DFT results

tetragonal WNa3O4Cl (P4/nmm) / optB88-vdW / cell volume per atom: 16.6 Å3/atom; vs observed: volume 16.83 Å³/atom (293 K, diffraction)